Simulation summary

SnZnO2 (Pm), at 2 GPa by PBE+D3(BJ) → maximum distance from Zn to its first-shell neighbors 2.120 Å, relative change in volume ΔV/V0 -3.542 %
SiC (Pmm2) by r2SCAN meta-GGA → V/N 10.6 Å^3/atom; vs experimental value: SiC (24-layer polytype, R3m): volume = 10.37 Å³/atom (diffraction)
In2Ga3AlAs6 (indium gallium aluminum arsenide) (P1), -1.2% (001) biaxial strain by r2SCAN meta-GGA → V/N 24.1 Å^3/atom
CuAu-type In0.5Ga0.5P by DFT-LDA → θD^el 357.5 K
B2NP (Cm) by MACE-MPA-0 (machine-learned potential) → V/N 9.9 Å^3/atom
ordered PbS0.5Se0.5 (P4/mmm), (110) biaxial strain, ε∥ = +2.4%, ε⊥ = 0 by HSE06 hybrid DFT → calculated energy band gap 0.66 eV; vs experimental value: unstrained PbS0.5Se0.5 (alloy, Fm-3m): band gap = 0.33 eV (300 K)
MgZn (P-6m2), +1.5% biaxial strain in the (0001) plane by DFT (PBEsol) (remark: without LO-TO splitting) → maximum zone-center phonon frequency (no LO-TO splitting) 299 cm-1
LaLuO3 (lanthanum lutetium oxide) (P3m1) by DFT (PBEsol) (remark: doubtful) → harmonic mean of the directional hole effective masses 1.184 m_e
CrS2 (chromium sulfide) (P-3m1), +0.8% (0001) biaxial strain by rev-vdW-DF2 → length of lattice vector a 3.336 Å, unit cell dimension c 5.260 Å, ρ 3.803 g/cm³, avg. NN distance rNN 2.344 Å, minimum first-shell distance around S 2.344 Å, maximum distance from S to its first-shell neighbors 2.344 Å
ScGa2AlO6 (scandium gallium aluminum oxide) (Cm), -1.5% (100) biaxial strain by DFT (PBE) → V/N 10.6 Å^3/atom
Sc2PbZrO6 (scandium lead zirconium oxide) (P4/mmm) by DFT (PBE) → V/N 13.0 Å^3/atom
CuSnO2 (P4mm) by optB88-vdW → K0 41 GPa
InHf2C MAX phase by WC → density of states within about 0.2 eV of the Fermi energy 0.246 states/eV per atom
Zn2AsBr (P3m1) by optB88-vdW → ΔHf -0.48 eV per atom
rutile FeF2 (P42/mnm), +2.25% shear strain between [110] and [001] by DFT (PBE) → maximum site-projected spin moment 3.313 Bohr magnetons, energy relative to the unstrained structure 0.635 meV atom⁻¹, τ_shear 0.724 GPa; vs experimental value: unstrained FeF2 (rutile, P42/mnm): ordered moment = 4.05 μB (powder, for Fe, neutron diffraction)
cubic GaN by r²SCAN+D4 → isotropic shear modulus μ (Hill approximation) 116.4 GPa, Hill-averaged Young's modulus 293.4 GPa, second-order elastic constant C11 292.8 GPa, second-order elastic constant C12 159.2 GPa, second-order elastic constant C44 168.9 GPa; vs experimental value: C11 = 285 GPa (4.7 K, picosecond acoustics); GaN (F-43m): Young's modulus = 293 GPa (film, Berkovich nanoindentation), C12 = 149 GPa (film, 515 nm, 295 K, surface Brillouin scattering), C44 = 157.7 GPa (film, 515 nm, 295 K, surface Brillouin scattering); GaN (P63mc): shear modulus = 120 GPa (isotropic average)
CaCoO2 (P4/mmm), -1.6% uniaxial strain along [100] by SevenNet-l3i5 (machine-learned potential) → V/N 12.2 Å^3/atom
Na3Cl2I (P-6m2) by DFT (PBE) → calculated energy band gap 2.64 eV
rhombohedral LaGaO3 (R-3c), -0.75% biaxial strain in the (0001) plane by PET-OMAD-S (machine-learned potential) → energy relative to the unstrained structure 1.589 meV atom⁻¹, average in-plane normal stress (+ tensile, − compressive) -2.851 GPa
WMoS4, sheet, on the lattice of WMoSe4 by Stillinger-Weber (force field) (remark: without LO-TO splitting) → maximum zone-center phonon frequency (no LO-TO splitting) 494 cm-1
TiCrC2 (titanium chromium carbide) (R-3m), +1.5% (11-20) biaxial strain by PET-OMAD-S (machine-learned potential) → energy relative to the unstrained structure 7.303 meV atom⁻¹, average in-plane normal stress (+ tensile, − compressive) 8.654 GPa
MnSe (manganese selenide) (R-3m), +1.5% (0001) biaxial strain by AM05+U → calculated energy band gap 1.63 eV; vs experimental value: unstrained MnSe (NaCl type, Fm-3m): band gap = 2.5 eV
Cs2Ag2TiSe4 (P42/mcm) by PET-MAD-S 1.6 (machine-learned potential) → K0 24 GPa
BaTi2O5 (barium titanium oxide) (C2), -1.2% (100) biaxial strain by PBE0 → calculated energy band gap 4.28 eV; vs experimental value: BaTi2O5 (C2): optical gap = 3.4 eV (roughly, at an unstated temperature, from the optical absorption edge, on a single crystal)
LiFePO4 (R-3), +1.5% biaxial strain in the (0001) plane by DFT (PBEsol) (remark: not the ground state) → magnetization M 0.00 μB/atom; vs experimental value: unstrained LiFePO4 (orthorhombic olivine, Pnma): saturation moment per atom = 0.6286 μB (single crystal, in a saturating field, 5 K, pulsed-field magnetization)
Au-Co-Sn compound Au2CoSn (Fm-3m) by DFT (PBEsol) → density of states within about 0.2 eV of the Fermi energy 1.256 states/eV per atom, Fermi velocity averaged over the Fermi surface 2.432 10⁵ m/s, spin polarization around the Fermi energy -66.60 %, maximum site-projected spin moment 1.475 Bohr magnetons
Y3InN4 (yttrium indium nitride) (I4/mmm) by PET-OMAD-S (machine-learned potential) → second-order elastic constant C44 99.64 GPa, isotropic Poisson ratio (VRH) 0.234, longitudinal wave speed cL in a polycrystal 6.683 km s⁻¹, aggregate shear-wave velocity VS 3.937 km s⁻¹, θD^el 539.7 K
Ag-Au-Cu-Sn compound Ag3AuCu2Sn2 (Amm2), -2.25% (001) biaxial strain by DFT (PBEsol) (remark: doubtful) → energy relative to the unstrained structure 5.595 meV atom⁻¹
4H-Cu (P6_3/mmc) by DFT (PBEsol) → minimum optical phonon frequency ω_min at the Γ point (imaginary modes negative) 80.62 cm-1
Sr3MgNb2O9 (strontium magnesium niobium oxide) (P-3m1) by SevenNet-l3i5 (machine-learned potential) → ΔHf -2.86 eV per atom
Ag-Cu-Mg compound AgCuMg2 (P4/mmm) by DFT (PBE) → ρ 5.334 g/cm³, avg. NN distance rNN 2.783 Å, length of lattice vector a 3.232 Å, unit cell dimension c 6.557 Å, average Mg-site bond length (13 nearest neighbors) 2.962 Å
ZnCoAsBr (R3m), (0001) biaxial strain, ε∥ = +2.4%, ε⊥ = 0 by DFT (PBEsol) → density of states within about 0.2 eV of the Fermi energy 0.419 states/eV per atom, Fermi velocity averaged over the Fermi surface 3.688 10⁵ m/s, energy relative to the unstrained structure 7.222 meV atom⁻¹, average in-plane normal stress (+ tensile, − compressive) 2.493 GPa